SCAN run on MoW3S7Se [P3m1] finished: calculated lowest direct bandgap = 1.432 eV
PBE+D3(BJ) run on MoVS3Se [P3m1], -1.2% biaxial strain in the (0001) plane finished: strain perpendicular to the (0001) plane = 0.473 %
r2SCAN run on hafnium digermanide [Cmcm], +1% biaxial strain in the (001) plane finished: calculated E_gap = 0.00 eV [experimental value: unstrained HfGe2 (Cmcm): band gap = 0 eV (a metal, no gap)]
LDA+SOC run on Nb2CAs MAX phase, +1.2% biaxial strain in the (0001) plane finished: calculated E_gap = 0.00 eV [experimental value: unstrained Nb2CAs (MAX phase, P63/mmc): band gap = 0 eV (a metal, no gap)]
PBEsol run on K3TaNb2O9 (potassium tantalum niobium oxide) [P4mm], +1% uniaxial strain along [110] finished: calculated lowest direct bandgap = 2.259 eV
PBE run on silicon dioxide [P6222] finished: mean atomic volume = 14.0 Å³ per atom [experimental value: volume = 13.23 Å³/atom (diffraction)]
PBE run on Ag3Cu3Sn2 [Amm2], +0.5% uniaxial strain along [010] finished: calculated E_gap = 0.00 eV
r2SCAN run on Al2In4P3Sb3 [Cm] (remark: doubtful: it includes the strain energy of another functional's geometry) finished: E_form = -0.30 eV atom⁻¹